Calculated properties

formula  symmetry  case  functional  remark  CBM effective mass [m₀]  expt.
wurtzite indium phosphide  P63mc  -  PBE+rVV10L  -  0.05  InP (P63mc): electron mass = 0.078 m_e (nanostructure, along c, magneto-photoluminescence up to 29 T)
YScAl2O6  P-3m1  -  mBJ  doubtful  2.27  -
monoclinic ordered Mg2Hf0.5Zr0.5O4  C2/m  -  r²SCAN  -  1.20  -
SnBiSbTe4  -  sheet, +2% biaxial strain in its plane  GGA-PBEsol  -  0.09  -
La2S2Te  P-3m1  -  GGA-PBE  -  0.67  -
rhombohedral SnBi2CaO6  R-3  +1.5% biaxial strain in the (0001) plane, other dimensions held  AM05  doubtful  0.60  -
tetragonal CdSnO2  P4mm  -  optB88-vdW  -  0.45  -
InGa3P3As  Cm  -3% biaxial strain in the (001) plane, other dimensions held  LDA  -  0.12  -
rhombohedral BiRbS2  R-3m  -  PBE+D3(BJ)  -  0.24  -
hexagonal tungsten sulfoselenide  P-6m2  -2.25% uniaxial strain along [11-20], other dimensions held  GFN1-xTB (tight binding)  doubtful  0.75  -
cubic LaAlO3  Pm-3m  +3% uniaxial strain along [110]  GGA-PBE  -  0.56  -
tetragonal potassium tetrafluoroindate  I-4m2  -  GGA-PBE  -  0.74  -
Mg2HfSnO6  P4/mmm  -  WC  -  0.25  -
hexagonal NbBiC2  P63mc  at 1 GPa  r2SCAN+D3(BJ)  -  0.41  -
cubic AlSrLi3Te4  P-43m  +2% biaxial strain in the (001) plane, other dimensions held  LDA  -  0.30  -
rhombohedral AlInO3  R32  +1.6% biaxial strain in the (11-20) plane  GGA-PBEsol  -  0.25  -
NaLaPb2O6  I-42m  -  r²SCAN  -  0.20  -
CuInW2O8  C2/c  +4.5% shear strain between [001] and [010]  GGA-PBEsol  doubtful  1.08  -
tetragonal Ta2BaLi2O7  I4/mmm  -0.75% uniaxial strain along [110]  r²SCAN  -  0.45  -
La3NbO7  Cmcm  +2.4% uniaxial strain along [100]  GGA-PBEsol  doubtful  1.54  -
cubic AuCa2N  Fm-3m  at 10 GPa  GGA-PBEsol  doubtful: the gap is so narrow that the bands may be inverted  0.13  -
monoclinic SnSrS2  P21/c  -  r²SCAN  -  0.31  -
trigonal SnCd5S5Se  P3m1  at 0.5 GPa  r2SCAN+rVV10  -  0.26  -
high cristobalite (silica)  -  -  r²SCAN  -  0.60  SiO2 (amorphous): electron mass = 0.5 m_e (film, tunnelling effective mass, thermally grown thin oxide, Fowler-Nordheim tunnelling)